First-principles data

PbIn₄Ge₃Te₄ (#6), +0.75% biaxial strain in the (001) plane | r²SCAN+D3(BJ) | longest Ge bond length in the first coordination shell: 2.753 Å | strain component in the direction normal to (001): -0.611 %
ordered In₀.₁Ga₀.₁Al₀.₈As₀.₄P₀.₆ (#6), -1.5% biaxial strain in the (001) plane | PET-OMAD-S (machine-learned potential) | strain energy: 4.960 meV atom⁻¹ | half-trace of the in-plane stress tensor (compression negative): -2.492 GPa
Sn₆AuCu (#148) | HSE | density of electronic states g(E) within roughly 0.2 eV on either side of the Fermi level: 0.423 states/eV per atom
Sn2Ge5Se3Te4 (Cm), +3% biaxial strain in the (100) plane, other dimensions held | SevenNet-l3i5 (machine-learned potential) | strain energy: 10.69 meV atom⁻¹ | half-trace of the in-plane stress tensor (compression negative): 1.843 GPa
Cd2HfZrN4 (P2/m) | HISS+SOC | Debye temperature Θ_D from the average sound velocity: 429.0 K
Ti₃Te₄ (#176), on the lattice of Sb3Te4 | HSE | calculated band gap: 0.00 eV
In₄CuNi₂ (#166) | GGA-PBEsol (remark: without LO-TO splitting) | highest optical phonon frequency at Γ: 234 cm-1
PbRaCl₆ (#148), on the lattice of RaSnCl6 | GGA-PBEsol | average electron effective mass: 1.10 m0
Ni₂MnP (#123) | PET-OMat-S (machine-learned potential) | incompressibility: 161 GPa
Nb2Ru (P-3m1) | GGA-PBEsol | ΔH_f: -0.23 eV per atom
Ba2BiH (P4/nmm) | vdW-DF3-opt2 | average electron effective mass: 0.30 m0
VNbLi₂Te₄ (#187) | r²SCAN0 (remark: doubtful: differences from other cells or methods may come from unequal k-meshes, smearings or other settings) | calculated lowest direct bandgap: 1.437 eV
Mg₂SbN₃ (#15) | r²SCAN | ρ_calc: 4.644 g/cm^3 | average nearest-neighbor distance ⟨d_NN⟩: 2.027 Å | unit-cell parameter a: 9.679 Å | unit cell dimension b: 6.285 Å | lattice parameter c: 5.727 Å | conventional unit cell angle β: 119.3 degrees
YSr₂O₃ (#164), P-3m1 order with 17% unlike pairs | SCAN+rVV10 (remark: doubtful: it includes the strain energy of another functional's geometry) | energy measured from that of the P3̄m1 ordering with an unlike-pair fraction of 33%: 11.59 meV atom⁻¹
NiMnGe (#194), spins up-down-up-down | MVS | max. atomic spin moment m_s: 3.449 μB
Au₂CO₃ (#11) | GGA-PBEsol | ρ_calc: 9.241 g/cm^3 | average nearest-neighbor distance ⟨d_NN⟩: 1.556 Å | unit-cell parameter a: 3.023 Å | unit cell dimension b: 9.335 Å | lattice parameter c: 5.973 Å | conventional unit cell angle β: 104.6 degrees
WCo2Ni (P4/mmm), +1.2% uniaxial strain along [001] | BLYP | mean Fermi velocity ⟨v_F⟩: 2.426 10⁵ m/s
ScHf2As (Cmcm) | OFR2 | calculated band gap: 0.00 eV
AlWO₄ (#12), +1.2% biaxial strain in the (001) plane | GGA-PBEsol | cell volume per atom: 10.1 Å³ per atom [experiment: unstrained AlWO4 (C2/m): volume 9.78 Å³/atom (diffraction)]
ZrAl3-type Pd3In (I4/mmm), +0.5% uniaxial strain along [001] | PET-OMat-S (machine-learned potential) | cell volume per atom: 16.4 Å³ per atom
RhCsS₂ (#160) | MACE-MPA-0 (machine-learned potential) | ΔH_f: -0.66 eV per atom
ordered Sr₀.₅Ca₀.₅Pd₄Sn₂ (#97) | WC | density of electronic states g(E) within roughly 0.4 eV on either side of the Fermi level: 0.422 states/eV per atom
ScNaTe₂ (#166) | MS1 | cell volume per atom: 29.4 Å³ per atom
Cd₂ZnC₁₀N₄O₈H₁₄Cl₄ (#2) | r²SCAN | cell volume per atom: 12.4 Å³ per atom